Measurements on Y2MgS4 (phase not stated) find a band gap of 2.38 eV (monoclinic). hybrid DFT (HSE06) gives Y2MgS4 in Cmc21, #36 a calculated band gap of 2.2 eV.

hybrid DFT (HSE06) gives CuGaCl4 in P-42c, #112 a calculated band gap of 3.8 eV.

hybrid DFT (HSE06) predicts that KCuHfTe3 in Cmcm has a calculated band gap of 0.3 eV.

PBE0 gives Na2CO2(C2O4) in P-1, #2 a calculated band gap of 6.2 eV.

When BaCu2GeSe4 (P3221) is measured, the optical gap is 1.91 eV (at an unstated temperature). HSEsol predicts that BaCu2GeSe4 in P3221, #154 has a calculated band gap of 1.7 eV.

hybrid DFT (HSE06) gives Li6Si2O7 in P-421m, #113 a calculated band gap of 6.7 eV.

r²SCAN+U predicts that CuCr2O7 in P21, #4 has a calculated band gap of 0.9 eV.

DFT (r2SCAN) predicts that Na3FeF6 in P21/c, #14 has a calculated band gap of 2.9 eV.

Experimentally, KLa2CuS6 (C2/c) has a band gap of 2.4 eV (powder, 295 K, diffuse reflectance). r²SCAN+rVV10 predicts that KLa2CuS6 in C2/c, #15 has a calculated band gap of 1.5 eV.

hybrid DFT (HSE06) predicts that RbMnFeSe3 in C2221, #20 has a calculated band gap of 1.5 eV.

In experiments on SrCdGeSe4 (Ama2), the band gap is 1.9 eV (orthorhombic). hybrid DFT (HSE06) predicts that SrCdGeSe4 in Ama2, #40 has a calculated band gap of 2.4 eV.

Experimentally, AgBiTe2 (rocksalt (B1), Fm-3m) has a band gap of 0.3 eV. HSEsol predicts that AgBiTe2 in R-3m, #166 has a calculated band gap of 0.2 eV.